DFT results

| formula | space group | system | measured | method | remark | result |
|---|---|---|---|---|---|---|
| Na adatom defect in free-standing monolayer WSe2 (2H phase) | - | - | - | hybrid DFT (HSE06) | such sites, shapes and spins missed their lab check | total spin magnetisation (q = +1) 0.0 μB; distance from Na to the nearest Se atom, charge state q = +1 2.94 Å; Δz of Na above the outermost atomic plane (q = +1) 2.23 Å; net Bader charge of Na in the +1 charge state 0.91 e; total spin magnetisation (q = 0) 1 μB; distance from Na to the nearest Se atom, charge state q = 0 2.91 Å |
| L12 Al3Lu | Pm-3m | - | a = 4.19 Å | DFT (PBEsol) | - | unit-cell parameter a 4.1444 Å |
| gaseous RuF4 | - | name: ruthenium tetrafluoride | - | ωB97M-V//ωB97X-D3(BJ) | - | Ru 4d character of the excess-electron orbital in the relaxed anion 77 %; Ru 5s character of the excess-electron orbital in the relaxed anion 14 %; F 2p character of the excess-electron orbital in the relaxed anion 7 %; root-mean-square orbital radius r_rms of the excess electron (relaxed anion) 1.2 Å |
| gas-phase bond fission of GaH3(PH3) yielding GaH2(PH3) + H | - | - | - | ωB97M-V//ωB97X-D3(BJ) | not checked against measurements | bond cleavage energy at 0 K 3.44 eV |
| (101) surface of α-cristobalite SiO2 with a single-silanol density of 4.9 nm⁻² | - | N atom (in C6H19HfInN3O2; bonded to 2 C, Hf and In) of the adsorbed product of the step In-O-H* + Hf(NMe2)4 → In-O-Hf(NMe2)3* + HNMe2 (earlier: InMe3 binds at O-H and loses Me as CH4, then H2O replaces the grafted group's Me with OH, releasing CH4 (twice)), 0.61 nm⁻² coverage | - | r²SCAN+rVV10 | the product may have lower forms | shortest N-C bond distance 1.47 Å; maximum N–C bond length 1.48 Å; bonded N–Hf distance 2.16 Å; bonded N–In distance 2.33 Å; Δz above the uppermost heavy atom of the adsorbate-free surface 2.5 Å |
| benzotriazole adsorbed on hydroxylated monoclinic ZrO2(-111), with 4.5 bridging OH per nm² | - | non-dissociative adsorption, θ = 0.75 nm⁻² | - | r²SCAN+rVV10 | at best metastable, as a reacted form is lower in r2SCAN+rVV10; a bond of the surface opens | deformation energy of the surface 0.51 eV; energy cost of distorting the adsorbate from its free geometry to its adsorbed geometry 0.22 eV; interaction energy of the deformed adsorbate and surface -2.19 eV; ΔEc,nl on adsorption (nonlocal dispersion term) -0.26 eV |
| clean Co(0001) vs. amorphous SiO2 with 4.1 OH/nm² | - | initial uptake of isopropoxodimethylaluminium with no inhibitor, precursor partial pressure 10 Pa | - | transition-state theory on rev-vdW-DF2//r²SCAN+rVV10 (no better than guessing on published processes) | this method missed its lab check on sticking probabilities; first steps on ideal surfaces, not a film's selectivity; one patch of a glass that a learned potential made; the reference surface relaxed to a lower form; the slab has a lower form; this approach missed its lab check on selectivity; uptake on SiO2 may be too high | log10 of the ratio of the uptake rate on Co(0001) to that on SiO2 at 150 °C 0.0; log10 of the ratio of the uptake rate on Co(0001) to that on SiO2 at 250 °C 0.0; log10 of the ratio of the uptake rate on Co(0001) to that on SiO2 at 350 °C 0.0 |
| CH3NCH adsorbed on silicon-terminated CoSi2(111) after deposition of 13.5 at./nm² of silicon | - | slab area 1.12 × 10⁻¹⁴ cm² per cell | - | rev-vdW-DF2 | the surface itself rearranges | Bader charge on the adsorbate (net) -1.80 e; adsorption-induced work function shift Δφ -0.26 eV; ω_max of the adsorbate (harmonic) 3016 cm⁻¹ |